Simulation summary

Task: estimate the r2SCAN+U result for strontium copper titanium oxide (Sr7Cu16TiO24) [C2].
Answer: volume 13.1 Å³/atom

Task: estimate the r2SCAN+rVV10 result for the Sr-Hg-Tl compound Sr3Hg2Tl [Cmmm].
Answer: volume 31.2 Å³/atom

Q: What does r2SCAN+rVV10 give for niobium ditelluride (NbTe2) [P6_3/mmc]?
A: The volume is 27.9 Å³/atom.
When NbTe2 (C2/m) is measured, the volume is 26.20 Å³/atom (diffraction).

Q: What does r2SCAN+rVV10 give for O1 Sb2 Sc4 [I4/mmm]?
A: The volume is 19.8 Å³/atom.

Q: What does optB86b-vdW give for sodium lead sulfide (Na2Pb3S4) [R-3m]?
A: The volume is 25.2 Å³/atom.

Q: What does r2SCAN meta-GGA give for orthorhombic aluminum tungstate (spin-paired calculation)?
A: The volume is 15.4 Å³/atom.

Task: estimate the r2SCAN meta-GGA result for zirconium beryllium silicide (Zr2BeSi) [P2_1/m].
Answer: volume 17.1 Å³/atom

Task: estimate the vdW-DF-cx result for magnesium molybdenum oxide (Mg3MoO6) [R-3].
Answer: volume 10.9 Å³/atom

Task: estimate the HSE06 hybrid DFT result for magnesium vanadium oxide (Mg2VO3) [C2/m].
Answer: volume 9.5 Å³/atom

Task: estimate the r2SCAN meta-GGA result for calcium titanium oxide (CaTi5O11) [P2_1/c].
Answer: volume 11.6 Å³/atom

Q: What does r2SCAN+rVV10 give for rock-salt BaTe [Fm-3m]?
A: The volume is 43.3 Å³/atom.
Measurements on BaTe (Fm-3m) find a volume of 42.62 Å³/atom (diffraction).

Task: estimate the r2SCAN+rVV10 result for the Y-Cu-Ag compound Y6Cu2Ag [P-62m].
Answer: volume 25.5 Å³/atom

Task: estimate the r2SCAN meta-GGA result for the Mn-Fe-Sn compound Mn4FeSn3 [P-31m].
Answer: volume 17.4 Å³/atom

Task: estimate the r2SCAN meta-GGA result for strontium niobium oxide (SrNb2O4) [Pbcm].
Answer: volume 13.4 Å³/atom

Q: What does r2SCAN meta-GGA give for L12 Zr3Al?
A: The volume is 21.0 Å³/atom.
In the lab, Zr3Al (Pm-3m) shows a volume of 21.18 Å³/atom (diffraction).

Q: What does r2SCAN+rVV10 give for Li5SbO5 [C2/m]?
A: The volume is 9.8 Å³/atom.

Task: estimate the r2SCAN+rVV10 result for Cu2 Ge1 Mg1 Te4 [I-42m].
Answer: volume 28.1 Å³/atom

Q: What does HSE06+D3 give for As1 Ga1 S1 Zn1 [Pmm2]?
A: The volume is 20.8 Å³/atom.

Q: What does r2SCAN meta-GGA give for yttrium aluminum vanadium oxide (Y8Al7VO24) [P-1]?
A: The volume is 10.3 Å³/atom.

Task: estimate the r2SCAN meta-GGA result for the Sc-Pd-Sn compound Sc2Pd3Sn [P-3m1].
Answer: volume 17.6 Å³/atom

Task: estimate the r2SCAN meta-GGA result for tripotassium vanadate (K3VO4) [I-42m] (spin-paired calculation).
Answer: volume 18.5 Å³/atom
Measurements on K3VO4 (I-42m) find a volume of 17.82 Å³/atom (diffraction).

Q: What does optB86b-vdW give for Sb4 Sn1 Te7 [P-3m1]?
A: The volume is 32.5 Å³/atom.

Q: What does DFT (PBEsol) give for YZr4N6 [Cmcm]?
A: The volume is 12.5 Å³/atom.

Q: What does r2SCAN+rVV10 give for cerium thallium oxide (Ce3TlO) [Pm-3m]?
A: The volume is 24.1 Å³/atom.

Q: What does r2SCAN+rVV10 give for rock-salt titanium mononitride [Fm-3m]?
A: The volume is 9.4 Å³/atom.
As measured, it has a volume of 9.51 Å³/atom (diffraction).

Q: What does r2SCAN+D4 give for Bi7 Ir1 S48 Sb24 [P1]?
A: The volume is 25.0 Å³/atom.

Q: What does r2SCAN+rVV10 give for delta-MoN [P63mc]?
A: The volume is 10.0 Å³/atom.
In experiments on MoN (P63mc), the volume is 10.01 Å³/atom (diffraction).

Task: estimate the r2SCAN meta-GGA result for sodium copper sulfide (Na2Cu4S3) [C2/m].
Answer: volume 16.3 Å³/atom
As measured, Na2Cu4S3 (C2/m) has a volume of 16.50 Å³/atom (diffraction).

Task: estimate the r2SCAN meta-GGA result for cerium copper germanide (CeCuGe2) [Cmcm].
Answer: volume 19.5 Å³/atom

Task: estimate the optB86b-vdW result for HfNCl [R-3m].
Answer: volume 17.0 Å³/atom

Task: estimate the r2SCAN+rVV10 result for the Ca-Y-Rh compound CaYRh2 [P4/mmm].
Answer: volume 19.6 Å³/atom

Q: What does r2SCAN meta-GGA give for lanthanum iridium germanide (LaIr3Ge2) [Imma]?
A: The volume is 17.6 Å³/atom.